[EAM (force field)] TaFePtPd (I-4m2), +2% biaxial strain in the (001) plane (remark: doubtful: it relaxed to a cell whose proportions differ from the given one's by over 8%): lowest zone-centre optic mode frequency (negative when imaginary) = 128.4 cm^-1
[PET-MAD-S 1.6 (machine-learned potential)] TlSe-type In0.5Ga0.5Te, -2% equibiaxial strain in (110): volume = 30 Å³/atom
[HSE06 hybrid DFT] Al2NP (R3m): volume = 15 Å³/atom
[HISS] MnSiO3 (R-3): volume = 9 Å³/atom [measured: MnSiO3 (P-1): volume 11.60 Å³/atom (diffraction)]
[r²SCAN+D3(BJ)] MgTl2Te4 (R-3m): volume = 35 Å³/atom
[evGW@r²SCAN] ordered In0.25Al0.75As0.25Sb0.75 (R3m), in the unit cell of GaAl3AsSb3: computed E_gap = 0.8 eV
[DFT (PBEsol)] InV2 (I4/mmm), under uniaxial strain of +3% in the [001] direction: density of electronic states g(E) within roughly 0.2 eV on either side of the Fermi level = 0.704 states/eV per atom, ⟨v_F⟩ = 3.534 10⁵ m/s, ħω_p (directional average) = 4.070 eV, ab-plane unscreened plasma frequency = 4.778 eV, ω_p ∥ c = 2.011 eV, bulk resistivity × MFP, directional mean = 12.35 10⁻¹⁶ Ω m²
[DFT (PBEsol)] PbSrF6 (P312), in the unit cell of SrSnF6: lowest zone-centre optic mode frequency (negative when imaginary) = 50.22 cm^-1, mean clamped-ion dielectric constant = 2.295, static refractive index n(0) averaged over directions = 1.515, Δn (n_e − n_o) = 0.024
[DFT (PBEsol)] In5PAsSb3 (R3m): elastic stiffness coefficient c33 = 90.64 GPa, elastic stiffness coefficient c44 = 20.01 GPa, Poisson's ratio (Voigt–Reuss–Hill average) = 0.301, hardness (Vickers, empirical estimate) = 3.338 GPa, longitudinal sound velocity v_l (polycrystalline) = 3.745 km s⁻¹, S-wave velocity of the polycrystalline material = 2.000 km s⁻¹
[r2SCAN meta-GGA] PbZr2Ca2GeO10 (P1) (remark: doubtful): directionally averaged hole effective mass (harmonic mean) = 3.093 m₀
[DFT (PBEsol)] Sn3InRh2 (Fmm2): density of electronic states g(E) within roughly 0.4 eV on either side of the Fermi level = 0.443 states/eV per atom, modulus of rigidity (Hill average) = 55.82 GPa, Hill Young's modulus E_H = 145.8 GPa, highest Gamma-point phonon wavenumber of the calculated cell = 232.0 cm^-1, E_mix (ref. RhSn2 and RhIn2, both I4/mcm) = -5.800 meV per atom, Poisson's ratio (Voigt–Reuss–Hill average) = 0.306
[PBEsol+DMFT] Ni2GeO6 (C2/m): largest screened d-shell local moment in the paramagnetic phase = 0.048 Bohr magnetons, max. d-shell μ_inst = 1.189 Bohr magnetons